Calculated properties

According to PBEsol, the point defect $\mathrm{V_{Nb}}^{×}$ in rhombohedral TaNb$_{2}$N$_{3}$ (space group R32) ((0001) biaxial strain ε = -1%, 24-atom cell, relative to the pure elements) has an energy of formation of 3.91 eV. At the PBEsol level, orthorhombic Hf$_{3}$ZrGa$_{2}$ (space group Fmm2) shows a cell volume per atom of 19.3 Å^3/atom. At the r2SCAN+rVV10 level, a 2D sheet of rhombohedral Sb$_{2}$Se$_{2}$Te (space group R$\bar{3}$m) (layer count 2) shows an electron affinity of 4.59 eV. According to rVV10, the point defect $\mathrm{Se_{S}}$ (site 4 of 4) in 6R-TaS$_{2}$ (1/16 substitution) has a near-Fermi-level density of states (DOS, window half-width ≈ 0.4 eV) of 0.517 states/eV per atom. According to AM05, tetragonal SrAg$_{2}$Ge$_{2}$ (space group I4/mmm) has a near-Fermi-level density of states (DOS, window half-width ≈ 0.4 eV) of 0.320 states/eV per atom. According to PBEsol, the (11$\bar{2}$0) trigonal Cd$_{2}$Hg$_{2}$S$_{3}$Se surface (space group P3m1) (6.4 Å thick film) has an electron affinity of 4.37 eV. At the LAK level, the point defect $\mathrm{V_{La}}^{×}$ in tetragonal LaFeSi (space group P4/nmm) (24-atom host supercell, chemical potentials taken from the elemental phases) (remark: doubtful: it includes the strain energy of another functional's geometry) shows an energy of formation of 2.73 eV. According to PBEsol, the point defect $\mathrm{Co_{Cu}}$ in NiAs-type SnCu (1/16 substitution) has a near-Fermi-level density of states (DOS, window half-width ≈ 0.4 eV) of 0.329 states/eV per atom. At the PBEsol level, a (010) surface slab of SnO$_{2}$ (roughly 12 Å in thickness, outermost O sites occupied by Se) shows a near-Fermi-level density of states (DOS, window half-width ≈ 0.2 eV) of 0.083 states/eV per atom. According to r2SCAN, monoclinic Hf$_{6}$Al$_{2}$CN (space group C2/m) has an a-axis lattice constant of 11.40 angstrom, a unit cell dimension b of 3.331 angstrom and a unit-cell parameter c of 8.930 angstrom. Experiment gives Ti3Al (P63/mmc) a volume of 16.72 Å³/atom (300 K, diffraction). According to MACE-MPA-0 (machine-learned potential), Ti3Al (space group P63/mmc) has a cell volume per atom of 16.6 Å^3/atom. According to PBE, rhombohedral SrCu$_{4}$As$_{2}$ (space group R$\bar{3}$m) has a ΔE$_{f}$ of -0.35 eV/atom.